First-principles data

Compound	Space group	System	Functional	Remark	Result	observed
ordered WTe<sub>1.5</sub>S<sub>0.5</sub>	-	nanosheet	DFT (PBEsol)	doubtful	electron affinity 3.9 eV	-
MnCoNi2	Pmm2	-	LAK	-	density of states within about 0.4 eV of the Fermi level 0.530 states/eV per atom; spin polarisation near the Fermi level -49.12 %; largest spin moment on one atom 3.560 μB	-
orthorhombic In<sub>2</sub>B<sub>3</sub>As<sub>5</sub>	#42	pressure: 0.5 GPa	DFT-LDA	-	volume 18 Å³ per atom	-
trigonal MoReSSe<sub>3</sub>	#156	-	r2SCAN+rVV10	doubtful: it includes the strain energy of another functional's geometry	formation energy -0.5 eV per atom	-
rhombohedral CoNi<sub>3</sub>Ge<sub>4</sub>	#146	cell parameters taken from CoNi<sub>3</sub>Si<sub>4</sub>	DFT-LDA	-	density of states at the Fermi level 0.414 states/eV per atom	-
rhombohedral NaTaS<sub>3</sub>	#161	-	MACE-MPA-0+D3(BJ) (machine-learned potential)	without LO-TO splitting	highest zone-center phonon frequency 476 cm⁻¹	-
pyrochlore Lu<sub>2</sub>Zr<sub>2</sub>O<sub>7</sub>	-	-	SevenNet-0 (machine-learned potential)	-	formation energy -3.4 eV per atom	-
BiSbSeTe2	R3m	+0.75% biaxial strain in the (0001) plane	PET-OMAD-S+D3(BJ) (machine-learned potential)	-	lowest optical phonon at the zone centre (negative if imaginary) 49.96 cm⁻¹	-
trigonal TiNbV<sub>2</sub>N<sub>4</sub>	#156	-	DFT (PBE)	-	density of states within about 0.2 eV of the Fermi level 0.486 states/eV per atom	-
In3GaAlP5	Imm2	+3.6% shear strain between [100] and [010]	r2SCAN meta-GGA	-	calculated band gap 1.5 eV	-
hexagonal LaAs	#194	initial structure: NiAs type	LAK	-	volume 32 Å³ per atom	LaAs (Fm-3m): volume = 29.09 Å³/atom (diffraction)
trigonal ordered Ge<sub>0.25</sub>Si<sub>0.75</sub>	#156	-	WC	-	formation energy 0.0 eV per atom	-